[MS1] TaCuZn2 (space group P4/mmm): calculated electronic band gap = 0.00 eV
[PBEsol+DMFT] Ni2Pd8Fe (space group C2/m): calculated electronic band gap = 0.00 eV
[DFT-HSE06] gamma-TeO2 (space group P212121), (100) surface plane, 8.6 Å thick layer: calculated electronic band gap = 3.76 eV [expt.: bulk TeO2 (P43212): band gap 3.69 eV (powder, 295 K, diffuse reflectance)]
[HISS] Zr5Te4 (space group I4/m), (001) surface plane, 3.8 Å thick layer (remark: doubtful: the gap is so narrow that the bands may be crossed or inverted): calculated electronic band gap = 0.12 eV
[HSE12s] Zn3CdS3Te (space group Cm): calculated electronic band gap = 1.25 eV
[TM] AlHf6As2 (space group P-62m): calculated electronic band gap = 0.00 eV
[DFT-HSE06] Au4Ta (space group I4/mmm), (110) surface plane, 6.2 Å thick layer: calculated electronic band gap = 0.00 eV
[HISS+SOC] MoBaO4 (space group P21/m): calculated electronic band gap = 6.53 eV [expt.: MoBaO4 (I41/a): band gap 4.43 eV (Urbach fit of absorption edge)]
[DFT-PBEsol] Cd2Cu9Ca (space group P4/mbm): calculated electronic band gap = 0.00 eV
[TM] PbSnCd2As2Sb2 (space group C2): calculated electronic band gap = 0.00 eV
[DFT-HSE06] InAlSbAs (space group P3m1), (11-20) surface, 4.3 Å film: calculated electronic band gap = 2.30 eV
[DFT-HSE06] ScPtSn, (110) film, about 9 Å thick: calculated electronic band gap = 0.00 eV